Calculated properties

SevenNet-0 (machine-learned potential) run on trigonal LuO3Sc (P3m1), (0001)-plane biaxial strain: +2.4% finished: volume = 12 Å3/atom
PBE run on Li6CuCl8 (Fm-3m) finished: formation enthalpy = -1.6 eV atom⁻¹
r²SCAN run on Hf2S2Se4Zr, two-dimensional crystal, +0.75% in-plane uniaxial strain perpendicular to the shortest lattice vector finished: hole effective mass (harmonic mean over directions) = 0.230 m_e, energy difference ΔE with respect to the unstrained lattice = 0.526 meV/atom, uniaxial membrane stress (negative in compression) = 0.546 N/m
PBE run on YScPb (I4/mmm), -0.75% biaxial strain in the (001) plane finished: electronic density of states near the Fermi level (within about 0.2 eV) = 1.345 states/eV per atom, energy difference ΔE with respect to the unstrained lattice = 1.304 meV/atom, mean in-plane stress σ∥ (positive = tensile) = -0.962 GPa
PBE run on monoclinic ordered Sn0.75Si0.25O2 (C2) (remark: doubtful: it includes the strain energy of another functional's geometry) finished: formation enthalpy = -1.8 eV atom⁻¹
PBEsol run on cubic GeMn3 (Pm-3n) finished: calculated bandgap energy = 0.0 eV; vs measured: GeMn3 (phase not stated): band gap 0 eV (a metal, no gap)
PBEsol run on rhombohedral ClCuGaP (R3m), uniaxial [0001] strain of +4.5%, laterally clamped finished: energy difference ΔE with respect to the unstrained lattice = 12.17 meV/atom, stress along the uniaxial loading direction (positive for tension) = 4.345 GPa
TPSS run on orthorhombic ordered In0.5Al0.5P (Pmc2_1) (remark: doubtful: it includes the strain energy of another functional's geometry) finished: formation enthalpy = -0.4 eV atom⁻¹
HSE06 run on PbRuO3 (Pm-3m), at 5 GPa finished: net spin moment = 0.4 Bohr magnetons per atom
EAM (force field) run on FePd2PtNi4 (P4mm), +0.75% uniaxial strain along [001] finished: volume = 12 Å3/atom
r²SCAN run on orthorhombic AsGaIn2Sb2 (Imm2), (010)-plane biaxial strain: +1.2% finished: volume = 31 Å3/atom
MACE-MPA-0 (machine-learned potential) run on monoclinic CoMnO7V2 (C2), +1.5% uniaxial deformation along [010] finished: volume = 13 Å3/atom
PBEsol run on Al3GaSb2As2 (Cmm2), +3.6% biaxial strain in the (001) plane finished: volume = 27 Å3/atom
RPBE run on trigonal CNTaV (P31m), uniaxial [11-20] strain of +1.5%, laterally clamped finished: electronic density of states near the Fermi level (within about 0.4 eV) = 0.632 states/eV per atom
PBE run on Hf2Zr2NbN5 (R3m), -4.5% biaxial strain in the (0001) plane finished: volume = 11 Å3/atom
PBE run on monoclinic As2W (C2/m), -1.5% uniaxial deformation along [100] finished: volume = 17 Å3/atom
PBEsol run on trigonal Al2As6Ga3In (P3m1) (remark: doubtful: the gap is so narrow that the bands may be inverted) finished: electron band mass = 0.05 m_e
PBEsol run on cubic perovskite AlLaO3, (001)-plane biaxial strain: +0.5% finished: density ρ = 6.600 g/cc, mean nearest-neighbor separation = 2.041 angstrom, shortest Al–X distance (X in the first shell) = 1.877 angstrom, longest Al–X distance (X = first-shell neighbor) = 1.893 angstrom, lattice strain Δd/d0 of the (001) planes = -0.352 %; vs measured: unstrained AlLaO3 (perovskite, R-3c): density 6.532 g/cm³ (from unit-cell volume)
PBE run on rhombohedral CrF12IrK6 (R-3m), at p = 2 GPa finished: maximum local spin moment = 2.800 μ_B
WC run on TaB2 (P63/mmc) finished: electronic density of states near the Fermi level (within about 0.4 eV) = 0.098 states/eV per atom
HSE06@PBE run on rhombohedral AgAlO2 (R-3m) finished: calculated bandgap energy = 2.5 eV; vs measured: band gap 3.2 eV (3-layer polytype, powder, diffuse reflectance)
RPBE run on osbornite (NTi), (001)-plane biaxial strain: -2% finished: electronic density of states near the Fermi level (within about 0.2 eV) = 0.419 states/eV per atom, mean Fermi speed = 7.078 10⁵ m/s, energy difference ΔE with respect to the unstrained lattice = 16.73 meV/atom, mean in-plane stress σ∥ (positive = tensile) = -13.98 GPa
MS2 run on TaFeB (P-62m) (remark: doubtful: it includes the strain energy of another functional's geometry) finished: formation enthalpy = -0.6 eV atom⁻¹
PBE run on monoclinic ordered Hf0.5Zr0.5NbO4 (Pm) finished: mean distance between the niobium site and the 6 closest atoms = 2.075 angstrom